Calculated properties

ScGdO3 in #156 was studied in LAK, where its enthalpy of formation equals -3.7 eV per atom.
Rh5B4 in P63/mmc (+1% uniaxial strain along [11-20]) was studied in PBEsol, where its DOS within ~0.4 eV of EF equals 0.328 states/eV per atom, its E_strained − E_unstrained equals 0.611 meV per atom and its uniaxial tensile stress (negative in compression) equals 1.982 GPa.
Within HSEsol, V2CdO6 in #225 (at 15 GPa) is found to have a calculated Eg^dir of 0.956 eV.
Within PBEsol, NiRuSi4 in #166 (at 4 GPa) is found to have a relative volume change of -2.276 %.
A 2D sheet of GeSb2S4 was studied in PBE0@PBE (remark: doubtful), where its electron affinity (EA) equals 4.6 eV.
SnHfO4 in #115 was studied in vdW-DF-C09, where its electron band mass equals 0.28 mₑ.
Within PBEsol, Al4GaInP6 in #21 is found to have a maximum first-shell In–neighbour separation r_max of 2.514 Å.
Within HSE06@PBE, HfZrO4 in P-4m2 (+3% uniaxial strain along [110], other dimensions held) is found to have a calculated Eg^dir of 6.095 eV.
Within LDA, BiBaO2Cl in #63 is found to have a mean atomic volume of 20 Å³/atom.
Within PET-OMat-S (machine-learned potential), Ga2MnHf in #65 is found to have a mean atomic volume of 16 Å³/atom.
TiCdCu2Te4 in #121 was studied in PBE, where its mean atomic volume equals 30 Å³/atom.
Within LDA, SnF2 in #225 (remark: without LO-TO splitting) is found to have an ω_max(Γ) of 236 cm⁻¹.
MoW2N3 in #187 was studied in r2SCAN, where its elastic stiffness constant C33 equals 666.4 GPa and its elastic stiffness constant C44 equals 91.46 GPa.
Within CHGNet 0.3.0 (machine-learned potential), FeSi-type RuSi in P213 (-0.75% biaxial strain in the (001) plane) (remark: without LO-TO splitting) is found to have an ω_max(Γ) of 250 cm⁻¹.
Within PBEsol, Ru2WZr3Si3 in #38 (biaxially strained by +1.5% in the (100) plane) is found to have an a of 3.440 Å, a unit-cell edge length b of 11.96 Å, a c-axis length of 7.015 Å, a D_calc of 8.562 g cm⁻³, an avg. NN distance rNN of 2.576 Å and a distance from ruthenium to the closest atom in its first coordination shell of 2.420 Å.
Sn in P63/mmc was studied in PET-MAD-S 1.6 (machine-learned potential), where its lowest optical phonon frequency at Γ (imaginary shown as negative) equals 30.33 cm⁻¹.
Within LDA, MnSe2 in Pa-3 (spins ferromagnetic) is found to have a DOS within ~0.4 eV of EF of 0.887 states/eV per atom, a spin polarization around the Fermi energy of -84.32 % and a largest on-site spin moment of 1.136 Bohr magnetons. When MnSe2 (cubic, Pa-3) is measured, the ordered moment is 5 μB (for Mn, 4.2 K).
Within PBEsol, Y2Mn2O7 in Fd-3m (-2.25% uniaxial strain along [001]) (remark: doubtful) is found to have an orientationally averaged effective hole mass (harmonic average) of 1.924 mₑ.
Ni2CoMn in #47 (uniaxial strain ∥ [001]: -4.5%, transverse dimensions constant) was studied in WC, where its magnetization M equals 0.0 μB per atom.
Zr3Mg in Pm-3m was studied in r2SCAN (remark: doubtful: it includes the strain energy of another functional's geometry), where its enthalpy of formation equals 0.0 eV per atom.
Within PET-MAD-S 1.6 (machine-learned potential), TiMoN in I41md (+2.4% uniaxial strain along [100]) is found to have a mean atomic volume of 12 Å³/atom.
ordered Ga0.5Al0.5N in #6 was studied in PW91, where its calculated E_gap equals 2.8 eV.
PbSiP2 in #160 (at 2 GPa) was studied in PET-OMAD-S+D3(BJ) (machine-learned potential), where its lowest optical phonon frequency at Γ (imaginary shown as negative) equals 39.50 cm⁻¹.
Within LDA, NbN in P63mc is found to have a mean atomic volume of 13 Å³/atom. In the lab, NbN (Fm-3m) shows a volume of 10.52 Å³/atom (diffraction).
Within HSE06@PBE, cubic ZnS is found to have a calculated Eg^dir of 3.147 eV. Measurements on it find a band gap of 3.84 eV (β, zincblende).
CoMn3Si4 in #146 (-3% strain applied along the [0001] axis) was studied in PBE (remark: doubtful), where its E_strained − E_unstrained equals 11.27 meV per atom.
A 2D sheet of ZrTiPTe2 was studied in PW91, where its vacuum work function equals 5.0 eV.
Within PBEsol, MoW2O9 in #164 (biaxially strained by +1.5% in the (0001) plane) is found to have an ε⊥ (normal to the (0001) plane) of -1.740 %.
Within PBE, beta-PbF2 (biaxially strained by +1.2% in the (001) plane) is found to have an electron band mass of 0.71 mₑ.
TiZrPb2O6 in #99 was studied in PBEsol, where its enthalpy of formation equals -2.5 eV per atom.
Ga2NP in Pm (+2% biaxial strain in the (100) plane) was studied in MACE-MPA-0+D3(BJ) (machine-learned potential), where its E_strained − E_unstrained equals 5.595 meV per atom and its average of the two in-plane principal stresses (tension taken as positive) equals 2.901 GPa.
Within PBEsol, Al5CuPt2 in #6 (biaxially strained by -1.5% in the (010) plane) is found to have a mean atomic volume of 15 Å³/atom.